Simulation summary

compound & symmetry & case & theory & remark & result & measured \\
\hline
trigonal BaSi2 & P-3m1 & at 1 GPa & PET-OMAD-S (machine-learned potential) & without LO-TO splitting & top optical phonon 424 cm⁻¹ & BaSi2 (orthorhombic, Pnma): highest zone-centre phonon 486 cm⁻¹ (film, Raman microscopy) \\
AlNaNH & P6$_3$mc & - & r2SCAN+D3(BJ) & - & calculated smallest direct gap 4.120 eV & - \\
Ni$_2$PdRhGe$_2$ & P4mm & - & DFT-PBEsol & - & resistivity at 300 K 20.6 μΩ cm & - \\
AuAg$_3$O$_2$ & R-3m & - & MACE-MPA-0 (machine-learned potential) & - & elastic constant C44 4.71 GPa; Poisson's ratio (Hill average) 0.460; longitudinal speed of sound in a polycrystal 3.023 km/s; transverse speed of sound in a polycrystal 0.820 km/s; elastic Debye temperature 105.1 K & - \\
SnHf$_2$Se$_6$ & P-3m1 & (0001) biaxial strain, ε$_∥$ = +1.5%, ε$_⊥$ = 0 & r2SCAN+D3(BJ) & - & calculated smallest direct gap 1.442 eV & - \\
Mg3ZrAu4 & Im-3m & - & PET-OMat-S (machine-learned potential) & - & bulk modulus 86 GPa & - \\
GaSbO$_3$ & R3m & - & mBJ & - & calculated smallest direct gap 4.431 eV & - \\
ordered ZnSe$_{0.125}$Te$_{0.875}$ & P-4m2 & - & DFT (r2SCAN) & - & density 5.582 g/cm³; mean distance to the nearest neighbour 2.591 Å; lattice constant a 8.576 Å; lattice constant c 6.048 Å; mean distance from the Zn site to its 4 nearest neighbours 2.624 Å & - \\
Ag$_3$LaSi & I4mm & - & DFT-PBEsol & - & lowest optical phonon at the zone centre (negative if imaginary) 52.71 cm⁻¹ & - \\
Ge2 Mo1 Ta1 V2 & P4mm & - & WC & doubtful: it includes the strain energy of another functional's geometry & energy of formation -0.29 eV per atom & - \\
SrPdBr6 & R-3 & - & PBEsol+DMFT & - & largest lasting moment of a d shell in the paramagnet 0.000 μB; largest instantaneous moment of a d shell 1.010 μB & - \\
ZnY$_3$Mg$_3$Si$_2$ & P-62m & - & HSEsol & - & density of states within about 0.2 eV of the Fermi level 0.420 states/eV per atom & - \\